| formula | symmetry | case | functional | remark | highest phonon wavenumber at q = 0 (without LO–TO splitting) [cm-1] | measured |
|---|---|---|---|---|---|---|
| MnCuAl4 | I422, tetragonal | - | SevenNet-0 (machine-learned potential) | without LO-TO splitting | 314 | - |
| Se | P3121, trigonal | -3% biaxial strain in the (0001) plane | r²SCAN+rVV10 | without LO-TO splitting | 220 | unstrained Se (chain-structured selenium, P3121): highest zone-centre phonon = 236 cm⁻¹ (powder, Raman spectroscopy) |
| LiVO2 | R-3m | -2% uniaxial strain along [0001] | PET-OMAD-S (machine-learned potential) | without LO-TO splitting | 615 | - |
| TiNb4C2N3 | R-3m, rhombohedral | - | PET-MAD-S 1.6 (machine-learned potential) | without LO-TO splitting | 601 | - |
| In3P2As | P63mc, hexagonal | - | LDA | without LO-TO splitting | 332 | - |
| GaB2AsSb2 | Imm2 | - | PET-OMAD-S+D3(BJ) (machine-learned potential) | without LO-TO splitting | 632 | - |
| ZrIr4Ga | F-43m, cubic | - | PET-OMat-S (machine-learned potential) | without LO-TO splitting | 267 | - |
| Ca2TiSnO6 | P4/mmm, tetragonal | - | PBE | without LO-TO splitting | 788 | - |
| ScPb2PTe6 | Fm-3m | - | PET-MAD-S 1.6 (machine-learned potential) | without LO-TO splitting | 215 | - |
| SiGe | Imm2 | -1% biaxial strain in the (001) plane | SevenNet-0 (machine-learned potential) | without LO-TO splitting | 392 | Si0.5Ge0.5 (diamond-type random alloy, Fd-3m): highest zone-centre phonon = 490 cm⁻¹ (film, 300 K, Raman scattering) |
| SnSiO4 | Cmmm, orthorhombic | +2.4% biaxial strain in the (010) plane | PBE | without LO-TO splitting | 770 | - |
| CuInSe2 | P3m1, trigonal | - | PET-MAD-S 1.6 (machine-learned potential) | without LO-TO splitting | 235 | CuInSe2 (I-42d): highest zone-centre phonon = 212 cm⁻¹ (unpolarised far-infrared reflectivity) |
| HfCo2 | Fd-3m, cubic | at 6 GPa | LDA | without LO-TO splitting | 359 | - |
| tetragonal BaC2 | I4/mmm | - | PBE | without LO-TO splitting | 1845 | highest zone-centre phonon = 1831 cm⁻¹ (powder, Raman) |
| 2H-WSSe | - | +2% biaxial strain in the (0001) plane, other dimensions held | PBE+D3(BJ) | without LO-TO splitting | 408 | WSSe (Janus 2H-type monolayer, P3m1): highest zone-centre phonon = 423 cm⁻¹ (monolayer, 10 K, Raman) |
| hcp Ir | P63/mmc, hexagonal | +2% biaxial strain in the (0001) plane | GFN1-xTB (tight binding) | without LO-TO splitting | 107 | - |